PBEsol predicts that V2GeO (Cmmm) has a mass density of 6.484 g/cc, an average nearest-neighbor distance of 2.118 angstrom, an a of 5.104 angstrom, a cell length b of 7.323 angstrom, a c lattice constant of 2.611 angstrom and a mean distance d_avg of the 2 nearest atoms from the V site of 1.978 angstrom.
PET-OMat-S (machine-learned potential) predicts that InGaSeTe (Ima2) has a ΔH_f of -0.3 eV atom⁻¹.
PBE predicts that Sr2MnN2F2 (I4/mmm) (at 10 GPa) has a density of states within about 0.2 eV of the Fermi energy of 0.336 states/eV per atom, a spin polarization near the Fermi level of 15.45 % and a maximum spin magnetic moment on a single atom of 1.602 μB.
PBEsol predicts that B2 CoAl (Pm-3m) has a second-order elastic constant C44 of 154.9 GPa, a polycrystalline Poisson's ratio ν (Hill average) of 0.246, a v_L (polycrystal) of 7.477 km/s, a v_t (polycrystal) of 4.341 km/s and a θ_D from elastic constants of 640.7 K. As measured, it has a Debye temperature of 630 K (calorimetric, adiabatic low-temperature calorimetry).
WC gives SrLaGaO4 (I4mm) (uniaxial strain ε = -1% along [110]) an average volume per atom of 13 Å3/atom.
r2SCAN predicts that hexagonal LiO (P63/mmc) (+1.5% biaxial strain in the (0001) plane) has a total energy per atom referenced to zero strain of 2.401 meV/atom and an average of the two in-plane principal stresses (tension taken as positive) of 3.382 GPa.
HSE06 predicts that SiSn (P3m1) (-0.5% biaxial strain in the (0001) plane) has a calculated smallest direct gap of 0.881 eV.
rigid-ion Morse (force field) predicts that ZrTiO4 (I-4m2) (-1.5% uniaxial strain along [001]) has a minimum optical phonon frequency ω_min at the Γ point (imaginary modes negative) of 208.7 cm^-1.
PBE gives a sheet of NbOBrI (+1.5% biaxial strain in its plane) an average nearest-neighbor distance of 2.276 angstrom and a thickness d from the bottommost to the topmost atom of 4.561 angstrom.
PBE predicts that BaSrZr2O6 (Pm) has a conduction-band effective mass of 0.56 mₑ.
PBE predicts that SnPtS4 (Imma) (+4.5% shear deformation between [100] and [010]) has a harmonic average of the effective mass of holes over crystal directions of 0.717 mₑ.
PET-OMAD-S (machine-learned potential) predicts that VHf7Si8 (Pmmm) has a ΔH_f of -0.5 eV atom⁻¹.
LDA predicts that BaCuTeF (P4/nmm) has an average volume per atom of 21 Å3/atom.
PET-OMat-S (machine-learned potential) predicts that clausthalite (PbSe) ((001) plane strained biaxially by -1.6%) has a minimum optical phonon frequency ω_min at the Γ point (imaginary modes negative) of 22.66 cm^-1.
LDA predicts that Li3Ga (Fm-3m) has an incompressibility of 32 GPa.
PBEsol predicts that Al2NbRu3 (P4/mmm) has a mass density of 8.887 g/cc, an average nearest-neighbor distance of 2.617 angstrom, an a of 3.061 angstrom, a c lattice constant of 8.975 angstrom and a mean distance d_avg of the 8 nearest atoms from the Al site of 2.621 angstrom.
PET-MAD-S 1.6+D3(BJ) (machine-learned potential) gives TiSi2O6 (C2) ((001) plane strained biaxially by -0.8%) a total energy per atom referenced to zero strain of 0.349 meV/atom and an average of the two in-plane principal stresses (tension taken as positive) of -0.506 GPa.
MACE-MPA-0+D3(BJ) (machine-learned potential) gives w-AlN (under 10 GPa) an average volume per atom of 10 Å3/atom. As measured, AlN (P63mc) at ambient pressure has a volume of 10.43 Å³/atom (diffraction).
EAM (force field) predicts that PdAu (R-3m) ((0001) in-plane biaxial strain of +2.4%, no out-of-plane cell relaxation) (remark: without LO-TO splitting) has a highest Γ-point phonon frequency of 152 cm^-1.
PBEsol predicts that tetragonal Cu2S (uniaxial strain ε = -0.5% along [110]) has a total energy per atom referenced to zero strain of 0.088 meV/atom and a uniaxial stress (+ tensile, − compressive) of -0.401 GPa.
WC gives purple plague (AuAl2) a density of states within about 0.2 eV of the Fermi energy of 0.302 states/eV per atom, an average band velocity magnitude at E_F of 11.02 10⁵ m/s, a Voigt–Reuss–Hill shear modulus of 40.13 GPa, a Hill Young's modulus E_H of 107.3 GPa, a second-order elastic constant C11 of 148.6 GPa and a second-order elastic constant C12 of 89.66 GPa.
PBEsol+D3(BJ)-ATM gives LiOH (P4/nmm) (-1.6% uniaxial strain along [110]) a total energy per atom referenced to zero strain of 0.531 meV/atom and a uniaxial stress (+ tensile, − compressive) of -1.294 GPa.
PET-MAD-S 1.6 (machine-learned potential) gives NbMoN2 (P-3m1) (+1% biaxial strain in the (0001) plane) an average volume per atom of 11 Å3/atom.
r2SCAN predicts that SrBiO3 (P21/c) ((001) plane strained biaxially by +1.5%) has a total energy per atom referenced to zero strain of 4.739 meV/atom and an average of the two in-plane principal stresses (tension taken as positive) of 3.447 GPa.
PBEsol gives MnCr2O4 (I41md) ((100) in-plane biaxial strain of +3%, no out-of-plane cell relaxation) a maximum spin magnetic moment on a single atom of 4.275 μB and an average of the two in-plane principal stresses (tension taken as positive) of 10.89 GPa.
WC predicts that MgZnO2 (P3m1) (P3m1-type order, 33% pairs of dissimilar atoms) has a calculated band gap E_g of 1.4 eV. When Mg0.5Zn0.5O (alloy) is measured, the band gap is 4.5 eV (film).
PET-OMat-S (machine-learned potential) predicts that VSiC2 (P3m1) has a Voigt–Reuss–Hill shear modulus of 74.42 GPa, a Hill Young's modulus E_H of 198.2 GPa, a second-order elastic constant C11 of 344.4 GPa, a second-order elastic constant C12 of 115.9 GPa, a second-order elastic constant C13 of 120.1 GPa and a second-order elastic constant C33 of 361.1 GPa.
PET-MAD-S 1.6 (machine-learned potential) gives Ge7C (P3m1) a ΔH_f of 0.3 eV atom⁻¹.
PBEsol gives Li2TaNbO6 (R3) ((0001) in-plane biaxial strain of +2%, no out-of-plane cell relaxation) a harmonic average of the effective mass of holes over crystal directions of 1.991 mₑ, a total energy per atom referenced to zero strain of 5.968 meV/atom and an average of the two in-plane principal stresses (tension taken as positive) of 4.867 GPa.
rev-vdW-DF2 gives TaSn2Se6 (P-3m1) a density of states within about 0.2 eV of the Fermi energy of 0.268 states/eV per atom.
PBE gives Ge2Sc2Te5 (P-3m1) (remark: doubtful: it includes the strain energy of another functional's geometry) a ΔH_f of -0.7 eV atom⁻¹.
PBE predicts that Pt2Ni6GeSi7 (Pm) (under 10 GPa) has an average volume per atom of 13 Å3/atom.